Simulation summary

The (120) surface of LiZn3GaO5 [Pna21] was studied in DFT-r2SCAN, where its surface energy equals 1.1 J/m².
aluminium diboride [P6/mmm] (compare: mixture) was studied in RPBE, where its volume in RPBE equals 8.75 Å³ per atom and its formation energy in RPBE equals -0.035 eV per atom. In the lab, AlB2 (P6/mmm) shows a formation enthalpy of -67 kJ/mol (hexagonal).
Wadsley–Roth titanium niobate was studied in r2SCAN+U, where its bulk modulus equals 171 GPa.
Within DFT-r2SCAN, Mn3Fe3Ga2 [Pmmm] is found to have a volume of 13 Å³ per atom.
cubic barium metatitanate [Pm-3m] was studied in DFT-HSE06, where its computed band gap equals 3.3 eV. Experimentally, it has a band gap of 3.41 eV (thermal gap from high-temperature equilibrium conductivity (above 600 C), conductivity minimum vs PO2).
The (01-12) surface of Sr3Ir2O9 [R-3c] was studied in DFT-r2SCAN (remark: may be polar), where its surface energy equals 1.1 J/m².
Within an estimate of Ce³⁺'s light (PBEsol ΔSCF and a learned potential's force constants, scaled to measurement), Li8Sr3Ca3Si4N12 [P1] is found to have an estimated energy of Ce³⁺'s 5d-4f emission of 1.38 eV.
Mo4Cr4Tc4Si23 [P1] was studied in DFT-r2SCAN, where its formation energy equals -0.4 eV per atom.
A neutral O vacancy in SrY2Co2Si3O12 [I41/acd] (O-rich regime) was studied in r2SCAN+U, where its formation energy equals 6.2 eV.
half-Heusler ScNiSb was studied in r2SCAN+rVV10, where its density equals 6.74 g/cm³, its energy above competing phases equals -239 meV/atom and its cohesive energy equals 4.97 eV/atom.
Bi4Nb10WTcO36 [P-1] was studied in DFT-r2SCAN, where its computed band gap equals 1.5 eV.
H in an interstitial position in La6SnGe2S14 [P3] was studied in r2SCAN, against HSE06's band edges, where its defect's donor level, below the conduction-band bottom equals 0.96 eV, its defect's acceptor level, above the valence-band top equals 0.51 eV, its defect's deepest level, from the nearer band edge equals 0.51 eV and its formation energy of interstitial H⁺ at the valence-band top equals 0.89 eV.